compound & space group & system & method & remark & result & experiment \\
\hline
CaPb2Ti3O9 & Cmmm & at 4.5 GPa & HSE06 hybrid DFT & - & lattice parameter a 5.477 Å; b lattice parameter 16.41 Å; c-axis length 3.869 Å; calculated density 7.087 g/cm3; avg. NN distance rNN 2.087 Å; mean bond length between the Ti site and its 6 nearest neighbours 1.935 Å & - \\
Mg4Ta2O9 & #165 & P-3c1 configuration, 17% heteroatomic pairs & DFT (PBEsol) & - & energy difference ΔE with respect to the P-3c1 arrangement having 50% dissimilar-atom pairs 190.2 meV atom⁻¹ & - \\
CsLiIn4Bi2 & #156 & - & optPBE-vdW & - & near-Fermi-level density of states (DOS, window half-width ≈ 0.2 eV) 0.373 states/eV per atom & - \\
Ta5V4Co & #123 & - & PET-OMat-S (machine-learned potential) & without LO-TO splitting & highest optical phonon frequency at Γ 250 cm^-1 & - \\
Pt2NiSi2 & P3m1 & - & DFT (PBEsol) & - & formation energy from the elements -0.3 eV per atom & - \\
UAs & #221 & - & rVV10 & - & formation energy from the elements -0.6 eV per atom & UAs (Fm-3m): formation enthalpy = -234.3 kJ/mol (298 K) \\
CoNiV2Sb4 & #164 & - & PBEsol+DMFT & - & maximum dynamically screened moment of a d shell in the paramagnetic state 0.697 μ_B; largest instantaneous d-electron local moment 2.119 μ_B; quasiparticle mass enhancement 1/Z 1.531 & - \\
C5FeO5 & #15 & external pressure of 2 GPa & r2SCAN+rVV10 & doubtful & orientationally averaged effective hole mass (harmonic average) 5.286 m0 & - \\
RaBi2O6 & #162 & - & PET-MAD-S 1.6 (machine-learned potential) & - & GH 37.82 GPa; Hill Young's modulus EH 95.89 GPa; c11 157.2 GPa; c12 74.49 GPa; c13 35.76 GPa; c33 74.53 GPa & - \\
RaPtCl6 & R-3m & +1.5% biaxial strain in the (0001) plane & r2SCAN meta-GGA & - & optical absorption threshold at 10 per micron 2.630 eV; R(589 nm) 17.99 %; index of refraction at 589 nm 2.472; k (589 nm) 0.045; index of refraction at 193 nm 1.387; k (193 nm) 0.152 & - \\
Mn2NiO8 & #147 & ++− spin pattern & mTASK & - & maximum local spin moment 1.511 μ_B & - \\
ZnScAlSe2Te2 & #5 & - & PET-MAD-S 1.6 (machine-learned potential) & - & GH 14.61 GPa; Hill Young's modulus EH 37.98 GPa; Poisson's ratio (Voigt–Reuss–Hill average) 0.300; polycrystalline P-wave velocity 3.402 km/s; transverse sound velocity vt of the polycrystalline aggregate 1.820 km/s; Debye temperature from elastic constants 195.7 K & - \\
Fr2ZnCdAs2 & P-6m2 & +1.5% biaxial strain in the (0001) plane & HSEsol+SOC & - & energy difference ΔE with respect to the unstrained lattice 4.752 meV atom⁻¹; avg. in-plane stress (+ = tension) 1.488 GPa & - \\
GdPd2Al3 & P6/mmm & - & mBEEF & - & volume per atom 17 Å³/atom & volume = 17.60 Å³/atom (diffraction) \\
LaPtPb2Si & I4mm & +2.4% uniaxial strain along [110] & DFT (PBEsol) & - & near-Fermi-level density of states (DOS, window half-width ≈ 0.2 eV) 0.315 states/eV per atom; energy difference ΔE with respect to the unstrained lattice 2.967 meV atom⁻¹; uniaxial stress (tension positive) 1.508 GPa & - \\
Ni2AgIn2 & #156 & - & HSE06 hybrid DFT & - & calculated band-gap energy 0.0 eV & - \\
Al8PAs3Sb4 & #5 & -1.5% strain applied along the [010] axis & MACE-MPA-0 (machine-learned potential) & - & volume per atom 26 Å³/atom & - \\
Ba3In2O6 & #139 & biaxially strained by -0.8% in the (001) plane & r2SCAN meta-GGA & - & index of refraction at 589 nm 2.372; k (589 nm) 0.118; index of refraction at 193 nm 2.402; k (193 nm) 0.797 & - \\
Fe5Co3Ni6 & Cm & - & r2SCAN meta-GGA & - & net spin moment 1.6 μ_B/atom & - \\
SiH4 & #15 & external pressure of 4 GPa & rev-vdW-DF2 & - & optical absorption threshold at 10 per micron 6.035 eV; R(589 nm) 10.33 %; index of refraction at 589 nm 1.947; k (589 nm) 0.000; index of refraction at 193 nm 3.374; k (193 nm) 0.629 & - \\
HfAu5 & #65 & - & HSEsol & - & near-Fermi-level density of states (DOS, window half-width ≈ 0.2 eV) 0.361 states/eV per atom & - \\
Sr4MgZnSb4 & Cm & -0.75% biaxial strain in the (001) plane & DFT (PBEsol) & - & orientationally averaged effective hole mass (harmonic average) 0.258 m0; energy difference ΔE with respect to the unstrained lattice 0.747 meV atom⁻¹; avg. in-plane stress (+ = tension) -0.477 GPa & - \\
Ti7C2N5 & #12 & external pressure of 12 GPa & WC & - & near-Fermi-level density of states (DOS, window half-width ≈ 0.4 eV) 0.360 states/eV per atom & - \\
O1-NiO2 & - & - & DFT-LDA & - & bulk modulus B 103 GPa & - \\